crystal	space group	lab value	method	V/N [Å³ per atom]
Cu3InO6	Cmmm	-	r2SCAN+U	10.4
NiSc4N3	P63/mmc	-	r2SCAN	12.7
tetragonal CoPt2	I4/mmm, No. 139	-	r2SCAN	14.0
orthorhombic mercury(II) selenide	Pnma, No. 62	HgSe (F-43m): volume 28.15 Å³/atom (diffraction)	HSE06+D3	25.8
rhombohedral CoO3Pt	R-3, No. 148	-	r2SCAN	10.7
Zr3Re3O	Fd-3m	-	r2SCAN	16.3
hexagonal Ga2O5Sc2	P63/mmc, No. 194	-	HSE06	12.1
monoclinic FPbSSbSe	C2/m, No. 12	-	r2SCAN+rVV10	23.9
cubic H6K2Pd	Fm-3m, No. 225	-	r2SCAN+rVV10	14.5
hexagonal CoMoN2	P63/mmc, No. 194	-	r2SCAN	9.5
tetragonal Br5KSn2	I4/mcm, No. 140	-	r2SCAN+rVV10	30.8
CaIn4Te3	I4/mcm	-	HSE06	30.8
ottemannite ditin trisulfide	-	volume 23.34 Å³/atom (diffraction)	r2SCAN+rVV10	23.8
trigonal La4O15RaTi4	P-3c1, No. 165	-	r2SCAN	12.5
tetragonal Ba4BiNSe	I4mm, No. 107	-	HSE06	36.1
Ca2Nb2O7	Pna21	Ca2Nb2O7 (P21): volume 12.75 Å³/atom (diffraction)	r2SCAN	13.0
orthorhombic Cu3Pa	Pmmn, No. 59	-	r2SCAN	16.2
kyanite (Al2O5Si)	-	volume 9.17 Å³/atom (298 K, diffraction)	r2SCAN	9.2
cubic ordered Mg0.75Zn0.25S	P-43m, No. 215	-	r2SCAN	21.9
orthorhombic Ag2Se4SiSr	Ama2, No. 40	-	r2SCAN	24.9
rhombohedral F9OP	R3, No. 146	-	r2SCAN+rVV10	12.6
rhombohedral HfO3Sn	R-3, No. 148	-	r2SCAN+rVV10	17.0
Cu2MgTi2Ta2O12	Pnnn	-	r2SCAN+U	10.9
trigonal CHfN4Zn2	P-3m1, No. 164	-	r2SCAN	12.2